Computed values

formula & symmetry & case & theory & remark & volume [Å³/atom] & experiment \\
\hline
tetragonal KMnF$_3$ (potassium manganese fluoride) & I4/mcm, tetragonal & ε_[001] = -1.5%, uniaxial & PET-OMat-S+D3(BJ) (machine-learned potential) & not the ground state & 15 & unstrained KMnF3 (Pm-3m): volume 14.68 Å³/atom (240 K, diffraction) \\
monoclinic Ba$_2$AgB$_2$O$_6$ & C2/m, monoclinic & - & SevenNet-l3i5 (machine-learned potential) & - & 15 & - \\
LiScTaCoCu2Al3 & Pm & - & PET-MAD-S 1.6 (machine-learned potential) & - & 15 & - \\
UCo2Ni2Pb & Imm2 & - & MACE-MPA-0 (machine-learned potential) & - & 15 & - \\
PdNiGe2 & P21/m & -3.6% uniaxial strain along [001] & PET-MAD-S 1.6 (machine-learned potential) & - & 15 & - \\
tetragonal Ni$_3$P$_2$ & P$\bar{4}$m2, tetragonal & ε_[100] = +2%, uniaxial & r2SCAN+rVV10 & - & 12 & - \\
orthorhombic MnNi$_5$ & Cmmm, orthorhombic & - & SevenNet-l3i5 (machine-learned potential) & - & 11 & - \\
chromium aluminum carbide MAX phase & - & - & SevenNet-0 (machine-learned potential) & - & 11 & - \\
orthorhombic Ta$_3$PbC & Cmcm, orthorhombic & - & vdW-DF & - & 18 & - \\
monoclinic Ru$_4$Rh$_2$NiAl$_7$ & C2/m, monoclinic & at 12 GPa & PBEsol & - & 12 & - \\
rhombohedral Al$_5$Ga$_2$P$_6$As & R3m, rhombohedral & at 3 GPa & HSE06 & - & 20 & - \\
tetragonal Mg$_2$Ta$_2$Sc & I4/mmm, tetragonal & - & PBEsol & - & 20 & - \\
monoclinic Al$_4$SiO$_8$ & C2/m, monoclinic & - & PET-OMat-S+D3(BJ) (machine-learned potential) & - & 10 & - \\
monoclinic Rb$_4$NiO$_4$ & C2/m, monoclinic & - & PET-OMat-S (machine-learned potential) & - & 22 & - \\
VMo2 & P-3m1 & - & PBEsol & - & 15 & - \\
Mn4Al3 & I4/mmm & - & PBEsol & - & 12 & - \\
tetragonal LaTaO$_4$ (lanthanum tantalate) & I4$_1$/a, tetragonal & - & PET-OMat-S (machine-learned potential) & - & 14 & LaTaO4 (Cmc21): volume 13.72 Å³/atom (diffraction) \\
tetragonal Ca$_2$NiO$_3$F & P4/nmm, tetragonal & - & PET-OMat-S (machine-learned potential) & - & 12 & - \\
orthorhombic Mn$_3$Nb$_2$Ru$_3$ & Cmmm, orthorhombic & - & PBEsol & - & 14 & - \\
monoclinic Ba$_3$Sr$_3$Pb$_2$SbGe$_3$ & C2, monoclinic & - & r2SCAN+SOC & - & 35 & - \\
tetragonal Nb$_5$Te$_4$ & I4/m, tetragonal & -1% (001) biaxial strain & PET-OMAD-S (machine-learned potential) & - & 21 & unstrained Nb5Te4 (I4/m): volume 21.63 Å³/atom (diffraction) \\
trigonal Ag$_8$CuSn$_3$ & P3m1, trigonal & - & SevenNet-0 (machine-learned potential) & - & 20 & - \\
monoclinic Ru$_3$Co$_4$Ni & Pm, monoclinic & - & PBEsol & - & 11 & - \\
orthorhombic C$_4$H$_{12}$Si & Pnma, orthorhombic & at 4 GPa & rVV10 & - & 7 & - \\
AgCu & P4/mmm & - & r2SCAN & - & 15 & - \\
tetragonal ScMn$_2$Al$_5$ & I4/mmm, tetragonal & -0.8% (001) biaxial strain & PET-OMat-S (machine-learned potential) & - & 15 & - \\
NaTaF6 & Fm-3m & +3% biaxial strain in the (111) plane & HSE06 & - & 19 & - \\
orthorhombic Mg$_5$BeNiO$_8$ & Immm, orthorhombic & - & r2SCAN & - & 9 & - \\
tetragonal YInOS$_2$ & P4/nmm, tetragonal & - & MACE-MPA-0 (machine-learned potential) & - & 20 & - \\
monoclinic Ga$_4$SbAs$_3$ & Cm, monoclinic & ε_[001] = +1.5%, uniaxial & r2SCAN & - & 24 & - \\
rock-salt silver fluoride & Fm$\bar{3}$m, cubic & - & SCAN & - & 15 & volume 14.89 Å³/atom (diffraction) \\
tetragonal BaSrCo$_2$O$_6$ & P4/mmm, tetragonal & initial space group P4/m & SevenNet-0 (machine-learned potential) & - & 12 & - \\